Simulation summary

| Crystal | Symmetry | Case | expt. | Method | Remark | Result |
|---|---|---|---|---|---|---|
| trigonal Ga2InP3 | No. 156 | - | - | PET-OMAD-S (machine-learned potential) | - | E_form -0.31 eV per atom |
| body-centered cubic molybdenum | - | uniaxial strain ε = -1.2% along [111] | - | PW91 | - | density of states within about 0.2 eV of the Fermi energy 0.618 states/eV per atom; average electron speed at the Fermi level 8.098 10⁵ m/s |
| TiTaRu2 | Fm-3m | - | - | LDA | - | lowest ω_opt(Γ) (< 0 if imaginary) 168.8 cm^-1 |
| trigonal HgZnSSe | No. 156 | - | - | HSE06@PBE | - | theoretical min. direct gap 1.270 eV |
| PtNi3Ge4 | Pm | - | - | PET-OMat-S (machine-learned potential) | - | isotropic shear modulus μ (Hill approximation) 47.17 GPa; E_Hill 126.4 GPa |
| cubic yttrium monophosphide (YP) | No. 225 | - | volume 22.57 Å³/atom (diffraction) | PBEsol | - | volume 22.0 Å^3/atom |
| B2 HfPt | No. 221 | - | - | r²SCAN | - | c44 49.02 GPa; Voigt-Reuss-Hill Poisson ratio ν_VRH 0.413; polycrystalline longitudinal elastic wave velocity vl 3.780 km/s; aggregate shear-wave velocity VS 1.455 km/s; Debye temperature ΘD from the average sound velocity 187.2 K |
| tetragonal La2CoIn8 | No. 123 | - | - | r²SCAN | - | mass density 7.654 g cm⁻³; average nearest-neighbor distance ⟨dNN⟩ 3.049 angstrom; length of lattice vector a 4.678 angstrom; cell length c 12.44 angstrom; Co-site bond length averaged over the 8 nearest neighbours 2.738 angstrom |
| orthorhombic Sn3GeO8 | No. 65 | uniaxial strain ε = -3% along [001] | - | PBE | - | direction-averaged hole mass mh (harmonic mean) 1.522 m₀; E(ε) − E(0) 11.11 meV/atom; σ_uniaxial (tensile > 0) -10.13 GPa |
| trigonal CuFeOS | No. 156 | - | - | PBEsol | not the ground state; doubtful: it includes the strain energy of another functional's geometry | E_form -0.52 eV per atom |
| Li4ScNbN4 | P2/m | on the lattice of Li4YNbN4 | - | r²SCAN | doubtful | me* 0.66 m₀ |
| Ga3Al | I4/mmm | - | - | PET-OMat-S (machine-learned potential) | without LO-TO splitting | highest phonon wavenumber at q = 0 (without LO–TO splitting) 175 cm^-1 |
| w-boron nitride | - | uniaxial strain ε = -3% along [0001] | unstrained BN (hexagonal, P63/mmc): band gap 5.97 eV (single crystal) | HSE06@PBE | - | theoretical electronic band gap 6.70 eV |
| D022 VPt3 | No. 139 | uniaxial strain ε = -2% along [110] | - | PBEsol | - | theoretical electronic band gap 0.00 eV |
| trigonal MgHgSe2 | No. 156 | uniaxial strain ε = -2.25% along [1-100] | - | PBEsol | without LO-TO splitting | highest phonon wavenumber at q = 0 (without LO–TO splitting) 274 cm^-1 |
| Ag2NiSn | F-43m | - | - | r²SCAN | - | volume 16.5 Å^3/atom |
| GeSb2S2Te2 | - | ultrathin sheet, under an in-plane biaxial strain of +1.6% | - | LDA | doubtful | E_vac − E_CBM 5.86 eV |
| orthorhombic TaLi2 | No. 65 | - | - | PBEsol | - | volume 17.7 Å^3/atom |
| orthorhombic AlCoPtNi | No. 25 | - | - | PBEsol | - | mass density 11.47 g cm⁻³; average nearest-neighbor distance ⟨dNN⟩ 2.533 angstrom; length of lattice vector a 2.668 angstrom; unit-cell parameter b 3.549 angstrom; cell length c 5.193 angstrom; Al-site bond length averaged over the 12 nearest neighbours 2.579 angstrom |
| cubic Ru3HgC | No. 221 | - | - | LDA | doubtful | volume 13.1 Å^3/atom |
| rhombohedral Ru4GeSi3 | No. 146 | - | - | r2SCAN+rVV10 | doubtful: the gap is so narrow that the bands may be inverted | me* 1.20 m₀ |
| wurtzite aluminum nitride | No. 186 | under biaxial strain of +1.5% in the (0001) plane | - | SevenNet-l3i5 (machine-learned potential) | - | E(ε) − E(0) 6.304 meV/atom; ⟨σ∥⟩ (tension positive) 6.172 GPa |
| yttrium oxybromide (YOBr) | - | ultrathin sheet | - | HSE06 | - | E_vac − E_CBM 2.00 eV |
| monoclinic Mn2CoNi | No. 10 | under biaxial strain of -2.4% in the (001) plane | - | PBEsol | - | maximum first-shell bond length around cobalt 2.446 angstrom; lattice strain perpendicular to the (001) planes 1.169 % |